DFT results

According to r2SCAN, CaHf5Pd (P1) has an average volume per atom of 23.4 Å^3/atom. At the r2SCAN level, FeCoAl3(20-21) (P3m1) shows a surface energy of 1.83 J m⁻². At the r2SCAN level, La2Ni2In (Pbam) shows an average volume per atom of 22.9 Å^3/atom. At the r2SCANh level, Cu2FeAlO4 (R-3m) shows a total magnetic moment per atom of 0.62 μ_B/atom. According to r2SCAN, Na3Os5Pb2 (P-3m1) has a calculated density of 10.76 g/cm^3, a signed distance to the hull of all other phases (positive above) of 90 meV atom⁻¹, a cohesive energy (E_coh) of 4.98 eV/atom and a DOS at E_F of 0.54 per eV per atom. According to r2SCAN, Cu2ZrO4 (P-1) has a total magnetic moment per atom of 0.00 μ_B/atom. At the r2SCAN+rVV10 level, ZrSe2S(10-3) (P21/m) shows a surface energy of 0.29 J m⁻². According to r2SCAN+U, TlFeO2 (Ima2) has a calculated density of 7.47 g/cm^3 and a signed distance to the hull of all other phases (positive above) of -15 meV atom⁻¹. According to r2SCAN, Rb2CuVO4 (Pnma) has a calculated band gap of 2.47 eV. At the r2SCAN level, Ga4Ge3 (C2/m) shows an average volume per atom of 21.0 Å^3/atom. According to r2SCAN+DMFT at 600 K with a fixed double counting, paramagnetic, marcasite CoS2 (double counting: fixed, bands: r2scan, kelvin: 600) has a paramagnetic DMFT band gap of 0.0 eV. In the lab, CoS2 (Pa-3) shows a band gap of 0 eV (a metal, no gap). According to r2SCAN+rVV10, Ni2TeS2 (P3) has a maximum magnetic moment on an individual atom of 0.65 Bohr magnetons, a net magnetization of 0.04 T and an absolute DOS spin polarization at E_F of 38 %. At the r2SCAN level, KCuMoS4 (I-4) shows an average volume per atom of 25.0 Å^3/atom. According to r2SCAN, K3Rh2 (P3) has a heat of formation of 0.04 eV/atom. At the optB86b-vdW level, SrB2O3(OH)2 (P21) shows a calculated band gap of 5.48 eV. According to PBEsol, Ti2W8Fe5 (P42/mnm) has a maximum magnetic moment on an individual atom of 1.05 Bohr magnetons, a net magnetization of 0.00 T, an absolute DOS spin polarization at E_F of 0.00 % and an energy gain of the FM state over the most stable alternative spin configuration of -8 meV per magnetic atom. At the r2SCAN+rVV10 level, CaAlC2 (P-1) shows a heat of formation of -0.27 eV/atom. According to r2SCAN+U+rVV10, CuCoAsO5 (P-1) has a calculated smallest direct gap of 1.32 eV. According to r2SCAN+DMFT at 600 K with a fixed double counting, paramagnetic, half-Heusler VNiSb (double counting: fixed, kelvin: 600) has a paramagnetic DMFT band gap of 0.0 eV, a max. long-lived local moment m_z (DMFT, PM phase) of 2.02 Bohr magnetons and a largest DMFT instantaneous local moment m_inst along the spin quantisation axis of 2.59 Bohr magnetons. At the r2SCAN level, zavaritskite (BiOF) shows a calculated density of 8.88 g/cm^3, a signed distance to the hull of all other phases (positive above) of 23 meV atom⁻¹ and a cohesive energy (E_coh) of 3.92 eV/atom. Measurements on it find a density of 9 g/cm³ (zavaritskite, measured specific gravity). At the r2SCAN level, RbNaRuO4 (P-6c2) shows a heat of formation of -1.42 eV/atom. According to r2SCAN+rVV10, GeCF (P-3m1) has a total magnetic moment per atom of 0.00 μ_B/atom. According to r2SCAN+DMFT at 600 K with a fixed double counting, Pd6Cu7 (P63/mmc) has a magnetic-ion share of the DMFT DOS at the gap edge where that share is smaller (0 if gapless or if a wide band sets the gap) of 0.00 %. According to r2SCAN+U, TiSi2O5 (P-1) has a heat of formation of -2.96 eV/atom. At the r2SCAN level, Ti2Fe2RhSn (P-3m1) shows an average volume per atom of 14.3 Å^3/atom. At the r2SCAN level, ScZrTiFe6 (I-4m2) shows a heat of formation of -0.21 eV/atom. At the r2SCAN level, TiO2 (C2) shows a heat of formation of -3.23 eV/atom. Measurements on TiO2 (tetragonal (γ)) find a formation enthalpy of -944 kJ/mol (298 K). According to r2SCAN, ScPtAs(110) (F-43m) has a WF of 3.83 eV. According to r2SCAN+rVV10, Mg9SiSb2N2 (P-3m1) has a total magnetic moment per atom of 0.00 μ_B/atom. According to HSE06, Cd3Cr9TeS15 (Pm) has a maximum magnetic moment on an individual atom of 3.37 Bohr magnetons, a net magnetization of 0.59 T and an energy gain of the FM state over the most stable alternative spin configuration of 4 meV per magnetic atom. According to the RPA on the rivals' mixture (on r2SCAN's orbitals), Ga3Al10O17 (C2/m) has a RPA energy relative to competing phases of 114 meV atom⁻¹. According to r2SCAN, NbCr4C3 (R-3m) has an average volume per atom of 11.1 Å^3/atom.